crystal	space group	expt.	method	remark	result
orthorhombic vanadium (V)	Fddd	V (Im-3m): volume = 13.83 Å³/atom (diffraction)	OFR2	-	volume 13.3 Å³ per atom
HfTiTa2Ge2	P4mm	-	PBEsol+DMFT	-	largest lasting moment of a d shell in the paramagnet 0.128 μB; largest instantaneous moment of a d shell 1.626 μB; mass enhancement of the quasiparticles 1.076
TiMoAl4	Amm2	-	PBEsol	without LO-TO splitting	top optical phonon 380 cm⁻¹
tetragonal BiKF4	P4/mmm	-	LDA	without LO-TO splitting	top optical phonon 380 cm⁻¹
trigonal WAlYO6	P312	-	r2SCAN	-	mean electron mass 1.21 electron masses
Ca2Pt2Cd	C2/m	-	optB86b-vdW	-	density of states within about 0.4 eV of the Fermi level 0.412 states/eV per atom
rhombohedral Fe2Pb2MgS5	R3m	-	optB86b-vdW	-	net moment 0.78 μB per atom
rhombohedral Hg2Cd2Se3Te	R3m	-	SOGGA	-	energy of formation -0.30 eV per atom
Ag2HgSiS4	I-42m	-	PET-OMat-S (machine-learned potential)	without LO-TO splitting	top optical phonon 480 cm⁻¹
monoclinic Au3FrSeS	Cm	-	r²SCAN0	-	theoretical band gap 3.38 eV
tetragonal Nb4Si3GeTe4	I-42m	-	HSE06+D3(BJ)	-	theoretical band gap 0.00 eV
monoclinic CdAg2GeTeSe3	Cm	-	MS0	-	energy of formation -0.25 eV per atom
orthorhombic Al2In3As4Sb	Imm2	-	PBEsol	-	transverse speed of sound in a polycrystal 2.399 km/s; elastic Debye temperature 265.1 K
trigonal AgScTe2	P3m1	-	r2SCAN	-	volume 29.3 Å³ per atom
LaYAgZn	P4mm	-	PBEsol	-	volume 24.0 Å³ per atom
NbMo3CN	Imm2	-	vdW-DF-cx	-	density of states within about 0.2 eV of the Fermi level 0.414 states/eV per atom